PBE predicts that Bi₈Se₃S (P3m1) (ε_[0001] = +1.6%, uniaxial) (remark: doubtful) has a ΔE vs. the undeformed cell of 1.140 meV per atom.
LAK gives indium tin telluride (InSnTe₂) (P4/mmm) a DOS within ~0.2 eV of EF of 0.396 states/eV per atom and a Fermi-surface average of vF of 6.068 10⁵ m/s.
PBE predicts that Na5Pb2O6 (P-31m) has a V/N of 16.4 Å³ per atom.
PBEsol gives Ti2SnO6 (C222) (remark: doubtful) a directionally averaged hole effective mass (harmonic mean) of 2.692 m₀.
PBE0@PBE gives sodium niobium selenide (NaNbSe₂) (P6₃/mmc) (under biaxial strain of +2.4% in the (0001) plane, other dimensions fixed) a theoretical energy band gap of 1.42 eV.
PBEsol predicts that barium lanthanum niobium oxide (Ba₂LaNbO₆) (Fm-3m) (remark: without LO-TO splitting) has a highest phonon wavenumber at q = 0 (without LO–TO splitting) of 802 1/cm.
SevenNet-0 (machine-learned potential) gives Na6AsPO8 (P23) (remark: without LO-TO splitting) a highest phonon wavenumber at q = 0 (without LO–TO splitting) of 960 1/cm.
PBE0@PBE gives Ga₂PAs (Cm) a theoretical minimum direct energy gap of 2.128 eV. As measured, GaP0.5As0.5 (alloy, F-43m) has a smallest direct gap of 2.04 eV (polycrystal, 1e+17 carriers per cm³, 300 K, electroreflectance).
HSE03 gives scandium aluminum nitride (Sc₂AlN₃) (P-3m1) a theoretical energy band gap of 1.14 eV.
HSE06 gives a sheet of ZrSSe (+3% biaxial strain in its plane) (remark: doubtful) an ionization potential (IP) of 6.44 eV.
PBE predicts that intermetallic MnFe₇ (P2/m) (under biaxial strain of +2% in the (001) plane) has a net magnetization of 2.05 μ_B/atom.
PBEsol gives lead hafnium tin oxide (Pb₂HfSnO₆) (P4/mmm) an electron effective mass m* of 0.28 m₀.
rVV10 predicts that tungsten molybdenum oxide (WMo₃O₁₂) (Pm) (under biaxial strain of +2.4% in the (001) plane) has a theoretical minimum direct energy gap of 2.571 eV.
PBEsol gives barium cobalt tungsten oxide (Ba₂CoWO₆) (Fm-3m) a net magnetization of 0.30 μ_B/atom. When it is measured, the saturation moment per atom is 0.21 μB (in a saturating field, 1.6 K, pulsed-field magnetization).
MACE-MPA-0 (machine-learned potential) predicts that manganese sulfide (MnS) (R-3m) has a bulk modulus K of 54 GPa. As measured, MnS (alabandite, Fm-3m) has a bulk modulus of 81 GPa (XRD under pressure).
PBE gives Ge₂STe (P4/mmm) a heat of formation of -0.05 eV per atom.
PBE gives α′-Ag3In (Pm-3m) (+2% uniaxial strain along [001]) (remark: doubtful: the k-mesh, or the interpolation on it, may be too coarse) a V/N of 19.0 Å³ per atom. Experimentally, unstrained Ag3In (Pm-3m) has a volume of 17.79 Å³/atom (diffraction).
PBE0@PBE gives SnCaO₂Se (Amm2) (at 10 gigapascals) a theoretical energy band gap of 2.21 eV.
PBEsol gives Cd2Hg3Se2Te3 (Imm2) a theoretical energy band gap of 0.00 eV.
PBE predicts that GeSiO4 (Cmmm) (+1.5% biaxial strain in the (001) plane) has a ΔE vs. the undeformed cell of 4.397 meV per atom and a half-trace of the in-plane stress tensor (compression negative) of 5.045 GPa.
PET-MAD-S 1.6 (machine-learned potential) predicts that GaIn₂Sb₃N₆ (Cm) has a lowest ω_opt(Γ) (< 0 if imaginary) of 52.50 1/cm.
WC predicts that Hg₂STe (P3m1) (under biaxial strain of +0.5% in the (0001) plane) has a V/N of 30.2 Å³ per atom.
r2SCAN+rVV10 gives Sn₉Si₃O₁₆ (C222) (under biaxial strain of +3% in the (001) plane) (remark: doubtful) a directionally averaged hole effective mass (harmonic mean) of 3.267 m₀.
PBEsol gives barium titanium oxide (BaTiO₃) (Amm2) (under biaxial strain of -1.5% in the (010) plane) a directionally averaged hole effective mass (harmonic mean) of 1.199 m₀, a ΔE vs. the undeformed cell of 6.684 meV per atom and a half-trace of the in-plane stress tensor (compression negative) of -5.500 GPa.
PBEsol predicts that LiVSe2 (R-3m) (at 6 GPa) has a lattice parameter a of 3.554 Å, a c-axis lattice parameter of 18.01 Å, a volumetric mass density of 5.456 g/cc, a mean distance to the closest neighbouring atom of 2.526 Å, a shortest Li–neighbor distance in the first coordination shell of 2.577 Å and a distance from Li to its farthest first-shell neighbor of 2.577 Å.
PET-OMat-S (machine-learned potential) predicts that CdZnW2O8 (P2) (+1.5% biaxial strain in the (100) plane) has a V/N of 12.6 Å³ per atom.
PBE gives intermetallic Ni₄AgCuSn₂ (P4/mmm) a DOS within ~0.2 eV of EF of 0.597 states/eV per atom.
PBEsol predicts that TaScCO (P-6m2) has a DOS within ~0.2 eV of EF of 0.154 states/eV per atom.
PET-OMat-S (machine-learned potential) predicts that TaMoS3Se (P3m1) (remark: doubtful: it includes the strain energy of another functional's geometry) has a heat of formation of -0.86 eV per atom.
GW (G₀W₀@PBE) gives rock-salt PbSe (Fm-3m) (-3% uniaxial strain along [111], other dimensions held) a theoretical energy band gap of 0.28 eV. When unstrained PbSe (Fm-3m) is measured, the band gap is 0.27 eV (powder, diffuse reflectance).
PBE gives Fe2SiP (Pmc21) (spins ferromagnetic) a net magnetization of 0.25 μ_B/atom.
PBEsol gives Ga₇P₆As (Cm) a bulk modulus K of 83 GPa.